According to DFT (PBEsol), a (110)-oriented PdZn5 surface in Amm2 (film 4.6 angstroms in thickness) has a work function of 4.54 eV.
At the DFT (PBEsol) level, the (001) surface of Hf2TiN2 in C2/m (5.6 Å film) shows a surface energy of 2.50 J/m².
At the DFT (PBEsol) level, a (001)-oriented MnGaGe surface in I4/mmm (film 11.5 angstroms in thickness) shows a surface energy of 1.33 J/m².
At the HSE06 hybrid DFT level, Zr substituting for Ti in Ti2MnF9 in P-3m1 (16.7% Zr) (remark: doubtful) shows a calculated widest gap near the Fermi level of 1.865 eV.
At the DFT (PBEsol) level, neutral W on the Ta site (site 1 of 2) in a sheet of Ta2WMo2S10 (supercell size: 30 atoms) shows a calculated widest gap near the Fermi level of 1.323 eV and a calculated gap between filled and empty levels of 0.000 eV.
According to BLYP, a Mo-on-W substitution (3-fold site) in HfWN2 in P-6 (16.7% Mo-doped) has a density of states within about 0.4 eV of the Fermi level of 0.167 states/eV per atom.
At the DFT (PBEsol) level, a (100)-oriented Ti5Sn surface in Cmmm (film 8.0 angstroms in thickness) shows a surface energy of 1.84 J/m².
At the DFT (PBEsol) level, tritin tetraoxide (Sn3O4) in Pbam shows a mean electron effective mass of 0.36 electron masses.
At the BLYP level, a La-on-Ba substitution in BaCa2Au2 in Cmc2_1 (1/6 substitution) (remark: doubtful: it includes the strain energy of another functional's geometry) shows a substitution energy of 0.44 eV.
According to PET-OMat-S (machine-learned potential), a Cu-on-Zr substitution in 1T-zirconium(IV) telluride in P-3m1 (1/9 substitution) (remark: doubtful: it includes the strain energy of another functional's geometry) has a substitution energy of 3.72 eV.
According to TASK, the (010) surface of InAlTe3 in P21/c (16.2 Å film) (remark: doubtful: the cells may differ in a second way, such as a distortion that only some of them made, so their differences needn't come from the stated change) has an electron affinity of 4.21 eV.
At the DFT (PBEsol) level, HfNb3In2 in P1 (remark: doubtful: it relaxed to a cell whose proportions differ from the given one's by over 8%) shows a volume of 19.2 Å³ per atom.
At the GW (G₀W₀@r2SCAN) level, CuAsO4 in C2/c shows a calculated widest gap near the Fermi level of 2.909 eV and a calculated gap between filled and empty levels of 2.909 eV.
At the HSE06 hybrid DFT level, a neutral Ge-on-Si antisite (site 3 of 5) in Sn2Si5C2Ge5 in P1 (28-atom cell, from the pure elements) (remark: doubtful: it includes the strain energy of another functional's geometry) shows a formation energy of 0.29 eV.
At the PBEsol+U level, LaPrLi2In10 in I4/mmm (remark: doubtful: it includes the strain energy of another functional's geometry) shows an energy of mixing from LaLiIn5 and PrLiIn5 in the P4/mmm structure of 27.87 meV/atom.
According to LDA+U, Zr2NbVO8F2 in Cm has a mean electron effective mass of 1.72 electron masses.
According to r2SCAN meta-GGA, a (100) slab of RuIn3 (~7 Å thick, outermost In replaced by Ga) has a density of states within about 0.2 eV of the Fermi level of 0.265 states/eV per atom.
According to DFT (PBEsol), Pb5STe2Se2 in Imm2 (remark: doubtful: the cell and its end members may not have kept one structure) has an energy of mixing from Pb5SSe4 and Pb5STe4 in the Immm structure of 16.18 meV/atom.
At the r2SCAN meta-GGA level, neutral Ga on the Pt site in Zr2PtGa3 in P6_3/mmc (supercell size: 36 atoms) shows a density of states within about 0.4 eV of the Fermi level of 0.654 states/eV per atom.
At the HSE06 hybrid DFT level, Hf3ZrN2 in P-3m1 shows a density of states within about 0.4 eV of the Fermi level of 0.481 states/eV per atom.
At the HSEsol level, Ag substituting for Zn (site 1 of 3) in Mg2Zn5O7 in C2/m (1 in 15) (remark: doubtful) shows a calculated widest gap near the Fermi level of 1.701 eV.
At the r2SCAN meta-GGA level, a neutral La vacancy in Mg4LaCu in P-62m (54-atom cell, from the pure elements) shows a formation energy of 2.87 eV.
At the HSE06 hybrid DFT level, the (110) surface of Ni2Ge3O8 in C2/m (9.8 Å film) shows an electron affinity of 4.14 eV.
According to DFT (PBEsol), ordered Mg0.4Cd0.6Te in Imm2 has a formation energy of -0.56 eV per atom.
At the r2SCAN meta-GGA level, a neutral Al vacancy (site 2 of 5) in InGa2Al5As8 in Cm (32-atom cell) (remark: doubtful: the moment doesn't fit the electron count, so bands are partly filled on this k-mesh) shows a calculated widest gap near the Fermi level of 0.976 eV and a calculated gap between filled and empty levels of 0.000 eV.
At the PBEsol0 level, a neutral Ga vacancy in PdCuGaO4 in Imma (28-atom cell) shows a net spin moment of the cell of 3 μB and a largest spin moment on one atom of 0.708 μB.
At the r2SCAN meta-GGA level, ScFe6Ge6 in P6/mmm (remark: not the ground state) shows a volume of 13.9 Å³ per atom. As measured, ScFe6Ge6 (P6/mmm) has a volume of 13.66 Å³/atom (diffraction).
According to HSE06 hybrid DFT, Na3ScF6 in P21/c has a formation energy of -3.41 eV per atom.
At the r2SCAN meta-GGA level, a (110)-oriented MgTaIrZn surface in F-43m (film 8.9 angstroms in thickness) shows a surface energy of 1.86 J/m².
According to r2SCAN meta-GGA, Cl substituting for Te (site 2 of 2) in LaY2In3Te6 in C2/m (1 in 18) has a substitution energy of -0.34 eV.
According to r2SCAN meta-GGA, PbCd2ZnSe4 in Cm has a volume of 28.9 Å³ per atom.
At the r2SCAN+rVV10 level, Ga2Al3O8 in C2/m shows a density of states within about 0.4 eV of the Fermi level of 0.377 states/eV per atom.